Simulation summary

With PBEsol, we obtain for AlGaNSb in Cc, no. 9 (remark: doubtful) a static k value of 22.1. With PBEsol, we obtain for GaRb3F6 in P-1, no. 2 a static k value of 7.3. With PBEsol, we obtain for Cs2SeCl4Br2 in I4/mmm, no. 139 ((001) in-plane biaxial strain of +3%) a static k value of 8.1. With PBEsol, we obtain for YBaBS4 in C2/m, no. 12 a static k value of 19.4. With PBEsol, we obtain for ZnAgAsS4 in I-4, no. 82 a static k value of 11.3. Calculations on SrSF in C2/m with SOGGA yield a static k value of 9.5. With PBEsol, we obtain for ordered Hf0.5Ti0.5GeO4 in I-4, no. 82 (at a pressure of 2 GPa) a static k value of 24.9. Calculations on ScInW2O8 in P-3m1 (at 4 GPa) with PBEsol yield a static k value of 12.2. Calculations on Mg3CaAs2N6 in P1, no. 1 with PBEsol yield a static k value of 9.9. Calculations on MgZnSe2 in I-42d with PBEsol yield a static k value of 8.6. With r2SCAN, we obtain for ordered Ba2.5Sr0.5BPO3 in P-6m2, no. 187 a static k value of 14.3. With PBEsol, we obtain for double perovskite WCdBa2O6 a static k value of 42.2. With PBEsol+D3(BJ), we obtain for ZnRbCsSe in F-43m, no. 216 a static k value of 16.3. With PBEsol, we obtain for BiLaO2Se in I4mm, no. 107 a static k value of 42.1. With r2SCAN, we obtain for ordered Mg0.2Zn0.8S0.8Se0.2 in R3m, no. 160 (+3% equibiaxial strain in (0001), other strain components zero) a static k value of 9.2. Calculations on BaTiP2S8 in P-3 with PBEsol (remark: doubtful) yield a static k value of 28.8. With PBEsol, we obtain for pyrite-type ZnO2 (+1% equibiaxial strain in (110), other strain components zero) a static k value of 11.1. With PBEsol, we obtain for Ag2CaS2 in P-3m1, no. 164 (remark: doubtful) a static k value of 15.7. With PBEsol, we obtain for RbNaZnS2 in C2/c a static k value of 10.3. With PBEsol, we obtain for BeBa2N2 in I4/mmm, no. 139 (-1.5% [100] uniaxial strain) (remark: doubtful) a static k value of 42.6. With r2SCAN, we obtain for brownmillerite In2Sr2O5 in Ima2, no. 46 (+0.8% [100] uniaxial strain) a static k value of 13.2. Measurements on HfSiO4 (I41/amd) find a static permittivity of 9.71 (powder, LCR meter at 1 MHz). Calculations on HfSiO4 in I41/amd with PBEsol yield a static k value of 12.0. Calculations on Mg2Cd2ZnSe5 in I-4m2 with PBEsol (remark: doubtful) yield a static k value of 9.3. Experiment gives BiBaO3 (C2/m) a static permittivity of 30.4. Calculations on BiBaO3 in R3, no. 146 with PBEsol yield a static k value of 22.2. With PBEsol, we obtain for RhNaTe2 in R-3m, no. 166 (remark: doubtful) a static k value of 25.8. With PBEsol, we obtain for ordered BaMg0.5Cd0.5ZnSe3 in C2/m, no. 12 ((010) in-plane biaxial strain of +0.8%) a static k value of 16.3. With r2SCAN+D3(BJ), we obtain for Na2RbSbO4 in I-42m, no. 121 a static k value of 6.0. With r2SCAN, we obtain for YSc3O8 in Cm (+1.6% biaxial strain in the (010) plane, other dimensions held) a static k value of 13.9. Calculations on Bi2O2S in C2/c with r2SCAN yield a static k value of 100.3. Calculations on AlKCs2Cl6 in Fm-3m, no. 225 with r2SCAN yield a static k value of 6.8. With r2SCAN, we obtain for CdSiO3 in Ibam, no. 72 a static k value of 7.4. Calculations on ordered LiTe0.5S1.5 in Cc, no. 9 with PBEsol yield a static k value of 26.4.